LDA gives the (110) surface of OsSi (Pm-3m) a WF of 5.30 eV. r²SCAN+rVV10 gives F5LiU (I4_1/a) a V/N of 12.6 Å^3/atom. In experiments on it, the volume is 12.95 Å³/atom (diffraction).